Simulation summary

KCdN3O6 (space group R3, #146)
functional: GW (G0W0@r2SCAN)
calculated bandgap: 5.71 eV

Nb6InTe8 (space group P-3, #147)
functional: r2SCAN+rVV10
transport spin polarization (negative if minority spins dominate): 0.0 %
RMS Fermi velocity vF,rms: 3.17 10⁵ m/s
minimum plasma frequency over all directions: 0.50 eV
ρ × λ: 42.2 10⁻¹⁶ Ω m²
(ρλ)_min (best transport axis): 15.0 10⁻¹⁶ Ω m²
resistivity scaling figure of merit ρ0 × λ (worst axis): 460.8 10⁻¹⁶ Ω m²

Sn2OF2 (space group C2/m, #12)
functional: r2SCAN+rVV10
calculated bandgap: 2.62 eV

BeN3Br (space group C2/c, #15)
functional: r2SCAN, of the electrons alone, at long wavelengths
optical birefringence: 0.233
refractive index n: 1.727

HgCs2S (space group R3m, #160)
functional: r2SCAN+rVV10
formation energy from the elements: -0.82 eV/atom

In6HoNa (space group P4/mmm, #123)
functional: a learned potential, at 300 K with vibrations, on a structure that the potential relaxed and DFT didn't
vibrationally corrected equilibrium volume at room temperature (machine learning interatomic potential): 24.54 Å³/atom

Mo6NaSe2S6 (space group R-3, #148)
functional: r2SCAN
transport spin polarization (negative if minority spins dominate): 28 %
minimum plasma frequency over all directions: 1.42 eV
largest principal plasma frequency: 1.45 eV
ρ × λ: 45.3 10⁻¹⁶ Ω m²
(ρλ)_min (best transport axis): 44.9 10⁻¹⁶ Ω m²
resistivity scaling figure of merit ρ0 × λ (worst axis): 45.4 10⁻¹⁶ Ω m²

B2O3 (space group P32)
functional: r2SCAN
static relative permittivity: 6.5
expt.: B2O3 (amorphous): static permittivity = 3.2 (trace sodium oxide impurity)

1H-CaAlSi (space group P-6m2)
functional: BEEF-vdW
ρ_calc: 2.35 g cm⁻³
Fermi-level density of states: 0.35 per eV per atom

Ga5Zn6Y3 (space group Immm, #71)
functional: a learned potential, quasi-harmonic to first order, on a structure that the potential relaxed and DFT didn't
αL (directional avg., 300 K, ML potential): 16.3 ppm/K
linear thermal expansivity α averaged over 300–1000 K with a machine-learned force field: 16.7 ppm/K
Grüneisen γ (300 K, ML potential): 1.75
thermal pressure coefficient at room temperature from a machine-learning potential: 3.87 MPa/K
MLIP-predicted coefficient of thermal expansion αa at room temperature: 14.9 ppm/K
linear thermal expansivity parallel to b at room temperature (machine-learned force field): 17.6 ppm/K

KSbP2S6 (space group P21, #4)
functional: HISS
calculated electronic band gap at the HISS level: 3.50 eV
calculated HISS minimum direct gap minus fundamental gap: 0.00 eV
expt.: optical gap = 2.9 eV (give or take 0.1, at room temperature, by diffuse reflectance, on a powder)

BeLi2Cl4 (space group Pmn21, #31)
functional: r2SCAN
static relative permittivity: 4.4

Zn(NH3)CN2 (space group Pna21)
functional: r2SCAN+rVV10
pressure derivative of the average refractive index (dn/dP): 18.55 10⁻³ per GPa
maximum acousto-optical figure of merit n⁶p²/(ρv³) for longitudinal sound waves: 19.58 10⁻¹⁵ s³/kg
highest value of the Brillouin figure n⁷p²/(ρv): 555.4 10⁻⁹ m² s/kg

Be2Pd3Ca (space group P6/mmm, #191)
functional: PBEsol
V/N: 14.7 Å³/atom

cubic perovskite SrLiH3
functional: the Bethe-Salpeter equation (on r2SCAN's bands)
Bethe-Salpeter binding energy Eb of the first singlet exciton: 0.214 eV
splitting between the lowest singlet and the lowest bright exciton: 0.000 meV
splitting between the lowest singlet and the first non-dark singlet: 0.000 meV
total oscillator strength of the lowest bright exciton: 1.58 per nm³
first bright exciton's oscillator strength in its most strongly absorbed polarisation: 1.6 per nm³
ΔEST: 30.0 meV

CaPtO3 (space group Cmcm)
functional: HSE06
calculated lowest direct bandgap: 3.21 eV
calculated fundamental gap including spin–orbit effects: 3.14 eV